DFT results

We ran r²SCAN on Ca2CdP2 (space group Cmc21) and found that its calculated energy gap is 1.64 eV. In the lab, it shows an optical gap of 1.98 eV (at an unstated temperature, by optical measurements).